At the DFT (r2SCAN) level, tetragonal Zr5Au4Co (P4/mmm) (in the Zr5Rh4Co lattice) shows an average DOS within approximately ±0.2 eV of the Fermi level of 0.959 states/eV per atom.

According to DFT-PBEsol, trigonal Ca3SnNb2O9 (P-3m1) (remark: without LO-TO splitting) has a highest Γ-point phonon frequency of 817 cm-1.

According to HSE06+D3(BJ), hexagonal moly disulfide (P-6m2) (remark: doubtful) has an imaginary refractive index (589 nm) of 0.088.

At the evGW@r²SCAN level, BaGe3O4 (P-62c) (+2.4% biaxial strain in the (10-10) plane) shows a computed lowest direct band-gap energy E_dir of 3.857 eV.

According to DFT-PBEsol, NaCrSe2 (P-3m1) (at 3 GPa) has a largest atomic spin magnetic moment of 2.924 μ_B, a spin-orbit-induced magnetic anisotropy energy (positive for an easy axis) of 0.006 meV/atom, a volumetric magnetocrystalline anisotropy Kmc (positive for easy axis, negative for easy plane) of 0.047 MJ/m³ and an orbital part of the moment on the most strongly magnetic element of 0.006 μ_B. In experiments on NaCrSe2 (R-3m) at ambient pressure, the ordered moment is 2.36 μB (for Cr, powder neutron diffraction).

According to r²SCAN+D3(BJ), monoclinic C20H12N4S4 (C2/c) has a lowest zone-centre optic mode frequency (negative when imaginary) of 25.34 cm-1.

At the HSE06+D3 level, rhombohedral CS14 (R-3m) (at p = 1 GPa) shows a lattice constant a of 10.66 Å, a lattice parameter c of 11.36 Å, a ρ_calc of 2.052 g/cm³, an average nearest-neighbor distance of 1.936 Å, a shortest C–X distance (X in the first shell) of 1.541 Å and a longest C bond length in the first coordination shell of 1.541 Å. Measurements on CS14 (R-3m) at ambient pressure find a = 10.668, c = 11.551 Å (diffraction).

According to hybrid DFT (HSE06), Mg4Pd3Cu (Cmcm) has an average DOS within approximately ±0.4 eV of the Fermi level of 0.291 states/eV per atom.